orthorhombic ScZrY2P2 (Immm), ε_biax = +1.6% in the (001) plane by r2SCAN (remark: without LO-TO splitting) → highest phonon wavenumber at q = 0 (without LO–TO splitting) 262 cm⁻¹
Sr2Mg2SiGe (P4mm) by r2SCAN (remark: without LO-TO splitting) → highest phonon wavenumber at q = 0 (without LO–TO splitting) 296 cm⁻¹
monoclinic ZrPbO3 (P21/m), under 16 GPa pressure by r2SCAN (remark: without LO-TO splitting) → highest phonon wavenumber at q = 0 (without LO–TO splitting) 703 cm⁻¹
tetragonal Al4Ga3P7 (I-4m2) by PBEsol (remark: without LO-TO splitting) → highest phonon wavenumber at q = 0 (without LO–TO splitting) 479 cm⁻¹
rhombohedral CuCo3NbTa (R3m) by SG4 (remark: without LO-TO splitting) → highest phonon wavenumber at q = 0 (without LO–TO splitting) 392 cm⁻¹
InN (F-43m), -1.6% biaxial strain in the (001) plane by r2SCAN (remark: without LO-TO splitting) → highest phonon wavenumber at q = 0 (without LO–TO splitting) 478 cm⁻¹ [lab value: InN (F-43m): highest zone-centre phonon 457 cm⁻¹ (film, Raman scattering)]
hexagonal Mo3WSe8 (P-6m2), ε_[11-20] = +0.75%, uniaxial by PET-OMAD-S+D3(BJ) (machine-learned potential) (remark: without LO-TO splitting) → highest phonon wavenumber at q = 0 (without LO–TO splitting) 357 cm⁻¹
orthorhombic Cu4RhFe (Amm2) by PBEsol (remark: without LO-TO splitting) → highest phonon wavenumber at q = 0 (without LO–TO splitting) 264 cm⁻¹
trigonal In2Au3Ni (P-3m1) by PBEsol (remark: without LO-TO splitting) → highest phonon wavenumber at q = 0 (without LO–TO splitting) 164 cm⁻¹
scheelite-type BaWO4 (I41/a), +1.2% shear strain between [110] and [001] by r2SCAN (remark: without LO-TO splitting) → highest phonon wavenumber at q = 0 (without LO–TO splitting) 938 cm⁻¹ [lab value: unstrained BaWO4 (scheelite, I41/a): highest zone-centre phonon 926 cm⁻¹ (single crystal, 300 K, Raman scattering)]
Sc3CuAl2 (P4/mmm) by r2SCAN (remark: without LO-TO splitting) → highest phonon wavenumber at q = 0 (without LO–TO splitting) 292 cm⁻¹
hexagonal GaNiPtHf (P-6m2) by PET-OMat-S (machine-learned potential) (remark: without LO-TO splitting) → highest phonon wavenumber at q = 0 (without LO–TO splitting) 227 cm⁻¹
trigonal Cu3O (P-31m), under 12 GPa pressure by HSE06 (remark: without LO-TO splitting) → highest phonon wavenumber at q = 0 (without LO–TO splitting) 499 cm⁻¹
PtPd2Si2 (P4/mbm) by PBEsol (remark: without LO-TO splitting) → highest phonon wavenumber at q = 0 (without LO–TO splitting) 406 cm⁻¹
orthorhombic CdSnSeTe (Pmc21), constrained to the SnGeSeTe lattice by r2SCAN+rVV10 (remark: without LO-TO splitting) → highest phonon wavenumber at q = 0 (without LO–TO splitting) 168 cm⁻¹
orthorhombic MnSr2O3 (Immm), constrained to the Sr2CuO3 lattice by r2SCAN (remark: without LO-TO splitting) → highest phonon wavenumber at q = 0 (without LO–TO splitting) 521 cm⁻¹
rhombohedral Sc2GeTe4 (R-3m) by r2SCAN+D3(BJ) (remark: without LO-TO splitting) → highest phonon wavenumber at q = 0 (without LO–TO splitting) 254 cm⁻¹
Ra2YAsO6 (Fm-3m) by PET-MAD-S 1.6 (machine-learned potential) (remark: without LO-TO splitting) → highest phonon wavenumber at q = 0 (without LO–TO splitting) 586 cm⁻¹
TiSnS4 (P3m1), -3% biaxial strain in the (0001) plane by r2SCAN+D3(BJ) (remark: without LO-TO splitting) → highest phonon wavenumber at q = 0 (without LO–TO splitting) 404 cm⁻¹
HfScIn (P4/nmm) by PBEsol (remark: without LO-TO splitting) → highest phonon wavenumber at q = 0 (without LO–TO splitting) 207 cm⁻¹
tetragonal Sn2AuCu2Ag (I4mm), +3.6% shear deformation between [110] and [001] by PBEsol (remark: without LO-TO splitting) → highest phonon wavenumber at q = 0 (without LO–TO splitting) 185 cm⁻¹
tetragonal ZnSeO4 (I41/a), constrained to the ZnMoO4 lattice by rVV10 (remark: without LO-TO splitting) → highest phonon wavenumber at q = 0 (without LO–TO splitting) 698 cm⁻¹
orthorhombic AgNCO (Cmcm) by r2SCAN+D3(BJ) (remark: without LO-TO splitting) → highest phonon wavenumber at q = 0 (without LO–TO splitting) 2182 cm⁻¹
orthorhombic AuInSb2 (Pmm2), constrained to the InGaSb2 lattice by PBEsol (remark: doubtful: the cells may differ in a second way, such as a distortion that only some of them made, so their differences needn't come from the stated change; without LO-TO splitting) → highest phonon wavenumber at q = 0 (without LO–TO splitting) 129 cm⁻¹
tetragonal SnCd2Mg (P4/mmm) by r2SCAN (remark: without LO-TO splitting) → highest phonon wavenumber at q = 0 (without LO–TO splitting) 179 cm⁻¹
rhombohedral In2Ga3As3Bi2 (R3m) by PET-OMat-S (machine-learned potential) (remark: without LO-TO splitting) → highest phonon wavenumber at q = 0 (without LO–TO splitting) 234 cm⁻¹
orthorhombic NiPtGeSi (Pmm2), under 7.5 GPa pressure by SevenNet-0 (machine-learned potential) (remark: without LO-TO splitting) → highest phonon wavenumber at q = 0 (without LO–TO splitting) 423 cm⁻¹
tetragonal In3Zr (I4/mmm), ε_biax = -1.2% in the (001) plane by LDA (remark: without LO-TO splitting) → highest phonon wavenumber at q = 0 (without LO–TO splitting) 203 cm⁻¹
orthorhombic Au3W (Pmmm), constrained to the WPt3 lattice by EAM (force field) (remark: without LO-TO splitting) → highest phonon wavenumber at q = 0 (without LO–TO splitting) 165 cm⁻¹
V3Mo2 (R-3m), at 6 GPa by r2SCAN (remark: without LO-TO splitting) → highest phonon wavenumber at q = 0 (without LO–TO splitting) 291 cm⁻¹
D022 Ni3Mo (I4/mmm) by HSE06 (remark: without LO-TO splitting) → highest phonon wavenumber at q = 0 (without LO–TO splitting) 270 cm⁻¹
orthorhombic TaInO4 (Pnc2) by PBEsol (remark: without LO-TO splitting) → highest phonon wavenumber at q = 0 (without LO–TO splitting) 833 cm⁻¹ [lab value: TaInO4 (P2/c): highest zone-centre phonon 829 cm⁻¹ (powder, Raman scattering)]